Calculated properties

As measured, CuGa0.5Al0.5O2 (alloy, R-3m) has a band gap of 2.84 eV (optical absorption). At the GW (G0W0 from PBEsol) level, ordered CuGa0.5Al0.5O2 (No. 164) shows a theoretical bandgap of 2.55 eV.
At the GGA-PBEsol level, BeS2 (Cccm) shows a V/N of 20.6 Å^3/atom.
At the GGA-PBE level, YScGaN3 (P3m1) shows a bulk modulus of 179 GPa.
According to SevenNet-0+D3(BJ) (machine-learned potential), HfZrO4 (P-4m2) (+0.5% biaxial strain in the (001) plane) has a strain energy of 0.930 meV per atom and a mean biaxial stress (tension positive) of 2.642 GPa.